At the GGA-PBEsol level, TiSnS4 in Pc (-1.2% biaxial strain parallel to (001)) shows a lattice constant a of 5.866 Å, a lattice constant b of 6.230 Å, a lattice constant c of 6.199 Å, a density of 4.358 g/cm³, a mean distance to the nearest neighbour of 2.451 Å and a shortest distance from Ti to its first shell of neighbours of 2.388 Å.

At the GGA-PBEsol level, La2Sb in I4/mmm shows a volume of 31.4 Å³ per atom. When La2Sb (I4/mmm) is measured, the volume is 32.32 Å³/atom (diffraction).

At the DFT-LDA level, TiVW2N2 in C2221 (-2% biaxial strain in the (001) plane) shows a volume of 10.9 Å³ per atom.

According to MS2, BaAl2SnO6 in P4/mmm has a density of states within about 0.2 eV of the Fermi level of 0.149 states/eV per atom.

According to GGA-PBEsol, umangite (Cu3Se2) (+4.5% shear deformation between [001] and [110]) (remark: doubtful) has a shear stress of 1.117 GPa.

At the AM05 level, VSnS4 in Cmmm (external pressure of 0.5 GPa) shows a theoretical band gap of 0.00 eV.

According to GGA-PBE, C14 NbMn2 (uniaxial strain ε = -0.5% along [11-20]) has a volume of 13.1 Å³ per atom.

According to rSCAN, a nanosheet of SnPtS2Se2 has an electron affinity of 4.90 eV.

According to GGA-PBEsol, cubic LaCoO3 in Pm-3m has a density of states within about 0.2 eV of the Fermi level of 0.823 states/eV per atom and a spin polarisation near the Fermi level of -79.34 %.

At the rev-vdW-DF2 level, Mo2STe3 in P3m1 (-1% biaxial strain parallel to (0001)) shows a volume of 22.9 Å³ per atom.

At the DFT-LDA level, 2H-Si (uniaxial strain ε = +0.8% along [0001]) (remark: without LO-TO splitting) shows a top optical phonon of 507 cm⁻¹. In experiments on unstrained Si (4-layer polytype, P63/mmc), the highest zone-centre phonon is 516 cm⁻¹ (powder, Raman at room temperature).

At the r²SCAN level, CuAu-ordered GaAlN2 in P-4m2 shows a density of 4.754 g/cm³, a mean distance to the nearest neighbour of 1.906 Å, a lattice constant a of 3.138 Å, a lattice constant c of 4.423 Å and a mean distance from the N site to its 4 nearest neighbours of 1.920 Å.